Q: What does PBE give for cubic copper tantalum telluride (Cu₃TaTe₄) in P4̄3m (remark: without LO-TO splitting)?
A: The highest-frequency Γ mode without LO–TO splitting is 217 cm-1.

Task: estimate the r2SCAN+rVV10 result for cubic intermetallic MgLu₂In in Fm3̄m.
Answer: electronic density of states near the Fermi level (within about 0.2 eV) 0.614 states/eV per atom, mean Fermi speed 4.217 10⁵ m/s, G_VRH 28.80 GPa, Hill Young's modulus EH 75.04 GPa, elastic stiffness constant C11 72.84 GPa and elastic stiffness constant C12 58.75 GPa

Q: What does LDA give for MnZn3 in P4/mmm (-0.8% biaxial strain in the (001) plane)?
A: The magnetic moment per atom is 0.00 μB/atom.

Measurements on Te (hexagonal, P3121) find a band gap of 0.34 eV.
Task: estimate the PBEsol result for orthorhombic tellurium (Te) in Pmma.
Answer: calculated energy band gap 0.00 eV

Task: estimate the r2SCAN result for tetragonal rhenium molybdenum oxide (Re₂MoO₉) in P4/mmm.
Answer: calculated energy band gap 0.00 eV

Task: estimate the PET-MAD-S 1.6 (machine-learned potential) result for tetragonal Cu₂FN in P4̄m2 (-0.8% biaxial strain in the (001) plane).
Answer: strain energy 0.638 meV per atom and mean in-plane stress σ∥ (positive = tensile) -1.147 GPa

Task: estimate the LDA result for CuSn4 in Ccce (+1% biaxial strain in the (001) plane) (remark: doubtful).
Answer: electronic density of states near the Fermi level (within about 0.2 eV) 0.405 states/eV per atom

Q: What does MACE-MPA-0 (machine-learned potential) give for tetragonal AgCCd₂Cl in P4/mmm (remark: without LO-TO splitting)?
A: The highest-frequency Γ mode without LO–TO splitting is 475 cm-1.

Task: estimate the r2SCAN result for In2TeS in Fmmm (+1% biaxial strain in the (001) plane).
Answer: first-shell Te bond distance (max.) 2.827 Å and ε⊥ (normal to the (001) plane) -0.715 %

Task: estimate the LDA result for MoV3O8 in C2/m (+1.5% biaxial strain in the (001) plane).
Answer: calculated energy band gap 0.00 eV

Task: estimate the PBEsol result for Al3AsSb2 in P3m1.
Answer: volumetric mass density 4.072 g cm⁻³, mean NN distance 2.564 Å, lattice parameter a 4.248 Å, c-axis lattice parameter 10.42 Å and mean distance between the aluminum site and the 4 closest atoms 2.604 Å

As measured, unstrained AlSb (F-43m) has a volume of 28.86 Å³/atom (diffraction).
Q: What does LDA give for aluminium antimonide (AlSb) (+1.5% biaxial strain in the (001) plane)?
A: The atomic volume is 29.2 Å3/atom.

Task: estimate the PET-MAD-S 1.6 (machine-learned potential) result for tetragonal CuI₆Na₂Sb in P4/m.
Answer: lowest zone-centre optic mode frequency (negative when imaginary) -74.55 cm-1

Q: What does PBEsol give for tetragonal ordered Zr₀.₂₅Ti₀.₇₅Se₂ in P4̄m2 (+2% biaxial strain in the (100) plane)?
A: The atomic volume is 23.2 Å3/atom.

Q: What does r2SCAN give for monoclinic ordered Sn₀.₂₅Ge₀.₅Si₀.₂₅O₂ in C2/m (-1% biaxial strain in the (001) plane)?
A: The first-shell O bond distance (max.) is 2.028 Å and the ε⊥ (normal to the (001) plane) is 1.050 %.

Task: estimate the HSEsol result for hexagonal ordered MoS₀.₅Se₁.₅ in P6̄m2.
Answer: calculated energy band gap 0.82 eV